Computed values

| Compound | Space group | Case | Functional | Remark | Result | measured |
|---|---|---|---|---|---|---|
| D022 NbPd3(100) slab | #139 | film 3.9 angstroms in thickness | PBEsol | - | calculated band gap 0.00 eV | - |
| TiRuIr2O8 | Pmmm | N substituting for O (next to 2 Ir and 1 Ru), 1 in 16 | PBE | - | lattice constant a 3.114 Å; lattice constant b 6.461 Å; lattice constant c 6.452 Å; mean distance from the doped site to its 3 nearest neighbours 1.917 Å; change in volume per atom 0.136 % | - |
| orthorhombic BaSrZr2O6 | #38 | - | PBEsol | - | lattice constant a 8.308 Å; lattice constant b 5.877 Å; lattice constant c 5.896 Å; density 5.808 g/cm³; mean distance to the nearest neighbour 2.205 Å; mean distance from Ba to its 12 nearest neighbours 2.966 Å | - |
| monoclinic Fe2CoNiB4 | #6 | - | WC | - | density of states within about 0.4 eV of the Fermi level 0.521 states/eV per atom; spin polarisation near the Fermi level -33.42 %; largest spin moment on one atom 0.577 μB | - |
| HfTiO4 | P21/m | (010) surface, 7.3 Å film | SevenNet-l3i5 (machine-learned potential) | - | surface energy 0.60 J/m2 | - |
| rhombohedral Sb2SeTe2 | #160 | atomically thin sheet, 2 ML | PBE+D3(BJ)+SOC | doubtful: the gap is so narrow that the bands may be crossed or inverted | calculated smallest direct gap 0.078 eV | bulk Sb2SeTe2 (alloy, R-3m): band gap = 0.24 eV (300 K, infrared transmission) |
| tetragonal TaTiC2(110) slab | #123 | film 4.4 angstroms in thickness | PBE | - | density of states within about 0.2 eV of the Fermi level 0.368 states/eV per atom | - |
| CuPt-ordered InGaSb2(11-20) slab | - | film 8.9 angstroms in thickness | r²SCAN+D4 | - | electron affinity 3.89 eV | - |
| ZrMo2S6 | Cm | sheet, 1 layer | PBE | - | density of states within about 0.2 eV of the Fermi level 0.563 states/eV per atom | - |
| monoclinic InGa2AlAs4 | #8 | - | PET-OMAD-S (machine-learned potential) | - | elastic Debye temperature 290.5 K | - |
| monoclinic PtPdSe4(010) slab | #14 | film 11.6 angstroms in thickness | revPBE | - | work function 4.91 eV | - |
| perovskite BaZrS3(100) slab | - | film 3.5 angstroms in thickness | PET-OMAD-S (machine-learned potential) | - | surface energy 0.86 J/m2 | - |
| orthorhombic TiNiSi | Pnma | (100) surface, 6.2 Å film | LDA | - | work function 4.58 eV | - |
| trigonal CdMnTe2(10-10) slab | #164 | film 3.7 angstroms in thickness | PBE | not the ground state | surface energy 0.30 J/m2 | - |
| hcp Cd(10-10) slab | #194 | film 10.2 angstroms in thickness | PBEsol | - | mean distance to the nearest neighbour 2.926 Å; distance between the film's outermost nuclei 8.008 Å; shortest distance between two atoms 2.926 Å | - |
| monoclinic Cr3Se4(110) slab | - | film 10.5 angstroms in thickness | PBE | - | work function 4.89 eV | - |
| alpha-Bi2Pd(110) slab | #12 | film 8.2 angstroms in thickness | PBE | - | mean distance to the nearest neighbour 2.788 Å; distance between the film's outermost nuclei 7.107 Å; shortest distance between two atoms 2.740 Å | - |
| trigonal TaNbVN3 | #156 | - | PET-OMAD-S (machine-learned potential) | - | formation energy -1.33 eV/atom | - |
| rhombohedral InAlP2(11-20) slab | #160 | film 9.9 angstroms in thickness | r²SCAN+rVV10 | - | electron affinity 4.30 eV | - |
| monoclinic BaPbSn2S4(010) slab | #12 | film 10.5 angstroms in thickness | PBEsol | - | surface energy 0.45 J/m2 | - |
| monoclinic Zr6P2O | #12 | - | PBE | - | density of states within about 0.4 eV of the Fermi level 0.605 states/eV per atom | - |
| tetragonal GeSiO4(100) slab | #113 | film 6.5 angstroms in thickness | LDA | - | calculated band gap 2.76 eV | - |
| orthorhombic Al6P5As | #25 | neutral P monovacancy (site 2 of 3), vs. pure elements, 24 atoms/cell | PET-OMat-S (machine-learned potential) | - | formation energy 3.88 eV | - |
| trigonal Co4Ag5Sn3 | #156 | - | PBEsol | - | density of states within about 0.4 eV of the Fermi level 0.789 states/eV per atom; spin polarisation near the Fermi level -46.04 %; largest spin moment on one atom 1.710 μB | - |